First-principles data

1. 2H-tungsten(IV) selenide (space group No. 194), biaxial ε∥ = -3%, (0001) plane: PBEsol hole conductivity effective mass (directional harmonic mean) 0.553 m_0; vs experimental value: WSe2 (monolayer, P63/mmc): hole mass 0.45 m_e (monolayer, temperature dependence of Shubnikov-de Haas oscillation amplitude)
2. In₃GaSe₃S (space group No. 156): optB88-vdW hole conductivity effective mass (directional harmonic mean) 0.182 m_0
3. wurtzite cadmium(II) telluride: PBE hole conductivity effective mass (directional harmonic mean) 0.162 m_0; vs experimental value: CdTe (F-43m): hole mass 0.63 m_e
4. Ga4Te2SeS (space group P3m1): LDA hole conductivity effective mass (directional harmonic mean) 0.259 m_0
5. AsI₃ (arsenous iodide) (space group No. 148), 4 GPa: rev-vdW-DF2 hole conductivity effective mass (directional harmonic mean) 0.586 m_0
6. ZrTi₃O₈ (space group No. 21): r2SCAN (remark: doubtful) hole conductivity effective mass (directional harmonic mean) 2.431 m_0
7. LuAgS₂ (space group No. 141): r2SCAN hole conductivity effective mass (directional harmonic mean) 0.527 m_0
8. Pb2ZrSnSe6 (space group Cm): r2SCAN hole conductivity effective mass (directional harmonic mean) 1.122 m_0
9. Hf2ZrSSe5 (space group P3m1): PBE+D3(BJ) (remark: doubtful: the gap is so narrow that the bands may be inverted) hole conductivity effective mass (directional harmonic mean) 0.251 m_0
10. HfSn₃S₈ (space group No. 12), biaxial ε∥ = +1%, (100) plane: PBE+D3(BJ) hole conductivity effective mass (directional harmonic mean) 0.508 m_0, strain energy per atom 1.933 meV atom⁻¹, mean biaxial stress (tension positive) 1.412 GPa
11. TiGeN₂O (space group No. 9): r2SCAN hole conductivity effective mass (directional harmonic mean) 2.073 m_0
12. Y₂Al₃BN₆ (space group No. 8): r2SCAN (remark: doubtful) hole conductivity effective mass (directional harmonic mean) 3.379 m_0
13. TaNbO₅ (space group No. 6), uniaxial strain ε = +1% along [001]: PBEsol hole conductivity effective mass (directional harmonic mean) 1.876 m_0
14. InI, sheet, +1.6% biaxial strain in its plane: PBE hole conductivity effective mass (directional harmonic mean) 0.256 m_0
15. Ga₈TeSe₇ (space group No. 156): PBE+D3(BJ) hole conductivity effective mass (directional harmonic mean) 0.273 m_0
16. BaSrTi₂O₆ (BST 50/50) (space group No. 6): PBE+U (remark: doubtful) hole conductivity effective mass (directional harmonic mean) 1.482 m_0
17. 3R-ScCuO₂, 1.5 GPa: LDA (remark: doubtful) hole conductivity effective mass (directional harmonic mean) 0.871 m_0
18. BaIn₂Te₄, 2D sheet: r2SCAN hole conductivity effective mass (directional harmonic mean) 0.356 m_0
19. Ga₄P₃As (space group No. 8), uniaxial strain ε = -1.5% along [010]: SCAN hole conductivity effective mass (directional harmonic mean) 0.192 m_0
20. InGe₂SbSe₅ (space group No. 156): LDA hole conductivity effective mass (directional harmonic mean) 0.357 m_0
21. LaSi₂NbO₈ (space group No. 119), biaxial ε∥ = +2.4%, (100) plane: PBEsol (remark: doubtful) hole conductivity effective mass (directional harmonic mean) 1.113 m_0
22. MnS (manganese monosulfide) (space group No. 166): PBEsol hole conductivity effective mass (directional harmonic mean) 0.215 m_0, maximum atom-resolved spin moment 3.936 Bohr magnetons; vs experimental value: MnS (α, Fm-3m): ordered moment 5 μB (for Mn, low temperature, neutron diffraction)
23. WMo₃S₈ (space group No. 25), (010) biaxial strain, ε∥ = +2.4%, ε⊥ = 0: PBE+D3(BJ) hole conductivity effective mass (directional harmonic mean) 0.638 m_0, strain energy per atom 16.38 meV atom⁻¹, mean biaxial stress (tension positive) 6.312 GPa
24. Rb₂CO₃ (dirubidium carbonate) (space group No. 193): r2SCAN hole conductivity effective mass (directional harmonic mean) 2.951 m_0